First-principles data

[rev-vdW-DF2] InScAsI in P-6m2, #187, under an applied pressure of 1 GPa: density of states within about 0.2 eV of the Fermi energy = 0.533 states/eV per atom
[DFT (LDA)] Ca2HfZrO6 in P4/mmm: calculated energy band gap = 3.3 eV
[PET-OMat-S (machine-learned potential)] wurtzite AlN in P63mc, -0.8% uniaxial strain along [0001]: strain-induced change in total energy = 0.751 meV atom⁻¹, uniaxial stress (tension positive) = -2.691 GPa
[PET-OMat-S (machine-learned potential)] CuPt-ordered GaP0.5As0.5 in R3m, #160: C44 = 37.96 GPa, isotropic Poisson ratio (VRH) = 0.234, empirical Vickers hardness estimate = 6.428 GPa, vL (polycrystal) = 5.178 km s⁻¹, polycrystalline transverse sound velocity = 3.053 km s⁻¹, θD from elastic constants = 357.8 K
[Stillinger-Weber (force field)] Zn2SSe in P3m1: volume per atom = 21 Å³ per atom
[DFT-PBE] Co3Al2C in P4332, #212: maximum site-projected spin moment = 0.000 μB
[DFT-PBEsol] NiCu in Pm-3m, #221: magnetization M = 0.1 μB/atom
[DFT-PBEsol] TaNb2C3 in R32, #155, -1.5% [0001] uniaxial strain: unit cell dimension a = 5.257 Å, c-axis length = 8.450 Å, volumetric mass density = 9.921 g cm⁻³, avg. NN distance rNN = 2.244 Å, shortest Nb–X distance (X in the first shell) = 2.244 Å, longest Nb bond length in the first coordination shell = 2.256 Å
[DFT-PBEsol] Ti3ZrO8 in I-42m: ΔEf = -3.2 eV/atom
[DFT-PBEsol] ScGe2NbO6 in Amm2, #38, -2% biaxial strain parallel to (001): volume per atom = 13 Å³ per atom
[DFT-PBE] SnSTe, free-standing 2D crystal, lattice fixed to that of WSTe: density of states within about 0.2 eV of the Fermi energy = 0.472 states/eV per atom
[DFT-r2SCAN] ordered In0.5Ga0.5Se in I222, #23 (remark: doubtful: the gap is so narrow that the bands may be inverted): directionally averaged hole effective mass (harmonic mean) = 0.466 mₑ
[DFT-PBE] Ca4SnPbO8 in P2/m, -3% biaxial strain in the (100) plane, other dimensions held: effective mass of electrons = 0.43 mₑ
[DFT (LDA)] Pt2WGa in Fm-3m, #225: density of states within about 0.2 eV of the Fermi energy = 0.808 states/eV per atom, mean magnitude of the group velocity on the Fermi surface = 4.484 10⁵ m/s
[DFT-r2SCAN] TlCrO2F2 in P21/m, #11: magnetization M = 0.0 μB/atom
[rev-vdW-DF2] PbZrNAs in P3m1, #156: volume per atom = 22 Å³ per atom
[DFT-PBE] Hf2GeSiO8 in I-4, #82, +3% biaxial strain in (110), no Poisson relaxation (remark: doubtful): strain-induced change in total energy = 25.07 meV atom⁻¹
[WC] Ru3AuAlB7 in Pm, #6, +1% biaxial strain parallel to (001): density of states within about 0.4 eV of the Fermi energy = 0.285 states/eV per atom
[DFT-PBEsol] ordered Cd0.5Zn0.5S in P3m1, #156, +1.5% biaxial strain parallel to (11-20): unit cell dimension a = 3.968 Å, c-axis length = 26.52 Å, volumetric mass density = 4.511 g cm⁻³, avg. NN distance rNN = 2.394 Å, shortest Zn–X distance (X in the first shell) = 2.331 Å, longest Zn bond length in the first coordination shell = 2.405 Å
[DFT-PBE] Ni2PI in Pmn21, #31: density of states within about 0.2 eV of the Fermi energy = 0.603 states/eV per atom
[DFT-PBEsol] α-gallium orthophosphate in P3121, #152: unit cell dimension a = 4.924 Å, c-axis length = 11.11 Å, volumetric mass density = 3.518 g cm⁻³, avg. NN distance rNN = 1.588 Å [measured: a = 4.9, c = 11.05 Å (single crystal), density = 3.54 g/cm³ (trigonal (quartz form), X-ray density)]
[DFT-PBEsol] InScAlAs3 in Imm2, #44: effective mass of electrons = 0.15 mₑ
[DFT-PBE] CuZr in Cm, #8: unit cell dimension a = 6.537 Å, cell parameter along the b axis = 8.280 Å, c-axis length = 5.367 Å, volumetric mass density = 7.302 g cm⁻³, avg. NN distance rNN = 2.651 Å, conventional unit-cell parameter β = 104.2 ° [measured: CuZr (amorphous, metallic glass): density = 7.33 g/cm³]
[DFT (LDA)] Sn5Cd3O8 in Cm, #8, lattice fixed to that of Sn5Ge3O8: density of states within about 0.4 eV of the Fermi energy = 0.208 states/eV per atom
[DFT-r2SCAN] β-pyrochlore CsOs2O6, under an applied pressure of 3 GPa: volume per atom = 14 Å³ per atom
[DFT-r2SCAN] NaNb4O5F in P4/mmm, #123: volume per atom = 13 Å³ per atom
[PBE+D3(BJ)] ScBP2 in P3m1, #156, lattice fixed to that of AlBP2: avg. NN distance rNN = 2.248 Å, average first-shell bond length around the Sc site = 2.603 Å
[PBE+U] CaFe2O4-type NaMn2O4: maximum site-projected spin moment = 3.860 μB
[DFT (LDA)] Cs2FeGaS4 in C2, #5: shortest S–X distance (X in the first shell) = 2.231 Å, longest S bond length in the first coordination shell = 2.267 Å
[LAK] ordered In0.5Al0.5N in P3m1, #156: effective mass of electrons = 0.19 mₑ
[DFT-r2SCAN] HfNb3O8 in Immm, #71, +3.6% biaxial strain in (010), no Poisson relaxation: avg. NN distance rNN = 2.071 Å, shortest O–X distance (X in the first shell) = 2.031 Å, longest O bond length in the first coordination shell = 2.225 Å
[DFT-PBEsol] CuAu-ordered Ga2AsSb in P-4m2: lowest zone-center optical phonon frequency (negative if imaginary) = 56.73 cm⁻¹